Calculated properties

At the r2SCAN level, CuMg2O3 (C2/m) shows a volume of 9.4 Å³/atom. At the r²SCAN+rVV10 level, lizardite-1T (H4Mg3O9Si2) shows a volume of 9.8 Å³/atom. Measurements on it find a volume of 9.95 Å³/atom (diffraction). At the r2SCAN level, rhombohedral N2ScTa (#166) shows a volume of 10.8 Å³/atom. At the r2SCAN level, orthorhombic neodymium orthoborate shows a volume of 11.8 Å³/atom. Measurements on it find a volume of 11.73 Å³/atom (diffraction). At the r²SCAN+rVV10 level, monoclinic dysprosium chloride (#12) shows a volume of 29.8 Å³/atom. In the lab, DyCl3 (Cmcm) shows a volume of 23.97 Å³/atom (diffraction). At the r2SCAN level, hexagonal AlGaYb (#186) shows a volume of 20.4 Å³/atom. At the r2SCAN level, cubic BiTa7 (#200) shows a volume of 18.8 Å³/atom. At the r²SCAN+rVV10 level, monoclinic ordered Cs0.5Li0.5N3 (#11) shows a volume of 17.9 Å³/atom. According to r²SCAN+rVV10, orthorhombic NSr2Tl (#63) has a volume of 25.7 Å³/atom. At the r²SCAN+rVV10 level, tetragonal Cs3H3S2 (#123) shows a volume of 26.4 Å³/atom. According to HSE06, CuZnTeI (P3m1) has a volume of 28.9 Å³/atom. At the r2SCAN level, cubic CoH6MgNa (#216) shows a volume of 9.2 Å³/atom. According to r2SCAN, chalcopyrite lithium thioindate has a volume of 22.8 Å³/atom. When LiInS2 (Pna21) is measured, the volume is 22.43 Å³/atom (diffraction). According to r2SCAN, tetragonal HoP2Ru2 (#139) has a volume of 15.4 Å³/atom. At the r²SCAN+rVV10 level, tetragonal CaInSe2 (#129) shows a volume of 25.5 Å³/atom. According to r2SCAN, tetragonal Li2MgS4Sn (#82) has a volume of 22.3 Å³/atom.